| Compound | Symmetry | System | Theory | Remark | Result | experiment |
|---|---|---|---|---|---|---|
| Fe2 Rb1 S3 | Cmcm | - | DFT-PBE | - | longest S–X distance (X = first-shell neighbor) 2.192 Å | - |
| Al3 Ni1 | Cmmm | - | AM05 | doubtful | mean Fermi speed 6.447 10⁵ m/s | - |
| cubic SrTiO3 | - | ε_biax = +2.4% in the (001) plane | DFT-PBEsol | - | volume 12.2 Å³/atom | unstrained SrTiO3 (Pm-3m): volume = 11.91 Å³/atom (diffraction) |
| SiSn | Fm-3m | - | r2SCAN+D3(BJ)-ATM | - | DOS within ~0.2 eV of EF 0.499 states/eV per atom; mean Fermi speed 12.95 10⁵ m/s; G_VRH 28.45 GPa; E_VRH 75.92 GPa; total energy with respect to the Pmm2 structure 244.2 meV/atom; Poisson's ratio (Voigt–Reuss–Hill average) 0.334 | - |
| O6 Sc2 Sn1 Sr1 | R32 | at 4 gigapascals | rigid-ion Morse (force field) | - | volume 12.5 Å³/atom | - |
| Al1 Bi1 O6 Sc2 | P-6m2 | at 16 gigapascals | DFT-PBE | - | harmonic mean of the directional hole effective masses 0.969 m_0 | - |
| Si1 Sn7 | P3m1 | +1.5% biaxial strain in (10-10), no Poisson relaxation | PBE0 | doubtful: the step to a band edge, which was taken from another method's bands, may not hold here | computed direct band gap 0.368 eV | - |
| Pb4 S1 Se2 Te1 | C2/m | - | DFT-PBEsol | - | volume 28.9 Å³/atom | - |
| In4 P1 Sb3 | Pmm2 | - | PET-MAD-S 1.6 (machine-learned potential) | - | Debye temperature (elastic) 210.4 K | - |
| hexagonal WN | P-6m2 | ε_biax = +1% in the (0001) plane | DFT (LDA) | - | volume 10.1 Å³/atom | unstrained WN (P-6m2): volume = 10.23 Å³/atom (diffraction) |
| BaPbZr2O6 | Cm | -2.25% biaxial strain in the (100) plane, other dimensions held | mBJ | - | harmonic mean of the directional hole effective masses 1.619 m_0 | - |
| Be1 S2 | Cccm | ε_biax = +3% in the (001) plane | PET-OMat-S (machine-learned potential) | - | volume 21.9 Å³/atom | - |